First-principles data

r²SCAN predicts that spinel Mg₂GeO₄ ((001)-plane biaxial strain: +2%) has a volume per atom of 10.3 Å3/atom. When unstrained Mg2GeO4 (Fd-3m) is measured, the volume is 10.01 Å³/atom (diffraction). GGA-PBEsol predicts that face-centered cubic Pd has an intrinsic resistivity at 300 K of 8.0 uOhm cm. In the lab, it shows a resistivity of 10.54 μΩ cm (polycrystal, 293 K, handbook value). r2SCAN+rVV10 predicts that kesterite-type Cu₂ZnSnSe₄ (under an applied pressure of 1.5 GPa) has a volume per atom of 22.3 Å3/atom. Experimentally, Cu2ZnSnSe4 (I-42m) at ambient pressure has a volume of 22.93 Å³/atom (diffraction). PET-OMAD-S+D3(BJ) (machine-learned potential) predicts that BeHg2Zn2Se5 (space group I-4m2) (+2.4% uniaxial strain along [100]) has a total energy per atom referenced to zero strain of 2.519 meV/atom and a stress along the uniaxial loading direction (positive for tension) of 1.495 GPa. r²SCAN gives GaIn₂AlN₄ (space group Cmmm) (keeping the ScIn₂AlN₄ lattice) an average nearest-neighbor distance of 2.099 Å and an avg. NN distance at the Ga site (6 neighbors) of 2.284 Å. r2SCAN+rVV10 predicts that NiAu2AgIn (space group P3m1) has a density of states N(E) averaged over approximately E_F ± 0.2 eV of 0.469 states/eV per atom. GGA-PBEsol predicts that InGaAl₂O₆ (space group R-3) (ε_[0001] = -1%, uniaxial) has a computed bandgap energy of 3.18 eV. evGW0@r2SCAN gives Ba₂Sr₂Ti₂Te₇Se (space group P1) a computed bandgap energy of 2.54 eV. r2SCAN+D3(BJ) predicts that MgInAlO4 (space group Imma) has a static dielectric constant of 9.1. r²SCAN predicts that Mg3Hf3NiPd5 (space group Cmm2) (at 16 GPa) has a computed bandgap energy of 0.00 eV. PET-OMAD-S (machine-learned potential) gives Ti2Ru3IrAl2 (space group P4/mmm) a bulk elastic modulus of 211 GPa. r²SCAN gives Ce6IrO12 (space group R-3) a volume per atom of 14.7 Å3/atom.